Calculations on the Pb₂SeTe(100) surface (space group I4₁/amd) (thickness t = 15.7 Å) with HISS+SOC yield a calculated bandgap energy of 0.33 eV. When bulk PbSe0.5Te0.5 (alloy, Fm-3m) is measured, the band gap is 0.3 eV (300 K, optical gap). Calculations on the (110) surface of gamma-CuI (space group F-43m) (12.6 Å film) with DFT-PBEsol yield a calculated bandgap energy of 1.55 eV. Measurements on bulk CuI (F-43m) find a band gap of 2.95 eV (298 K). Calculations on Al₂Ga₂InP₅ (space group Cm) with HISS yield a calculated bandgap energy of 2.50 eV. Calculations on the (001) surface of CaV2O6 (space group C2/c) (5.6 Å film) with HISS yield a calculated bandgap energy of 5.27 eV. With optB88-vdW, we obtain for a (110) film of Au4Si (about 8 Å thick, with Cu for the outermost Au) a calculated bandgap energy of 0.18 eV. Calculations on Zr₂N₂Te (space group P6₃/mmc) with DFT-PBEsol yield a calculated bandgap energy of 0.00 eV. Calculations on the MnNb₄Ta₃(110) surface (space group P4/mmm) (thickness t = 6.8 Å) with HISS yield a calculated bandgap energy of 0.00 eV. Calculations on the (10-10) surface of ScZrSnC (space group P63mc) (11.6 Å film) with EV93 yield a calculated bandgap energy of 0.00 eV. Calculations on SnIn₅Sb₂AsTe (space group P1) with DFT-r2SCAN yield a calculated bandgap energy of 0.00 eV. Calculations on Ir₄W₃V (space group Imm2) with BEEF-vdW yield a calculated bandgap energy of 0.00 eV. Calculations on the (11-20) surface of In3AlN4 (space group R-3m) (4.8 Å film) with DFT-PBEsol yield a calculated bandgap energy of 0.00 eV. With DFT-HSE06, we obtain for AgFrS (space group Cmcm) a calculated bandgap energy of 2.68 eV.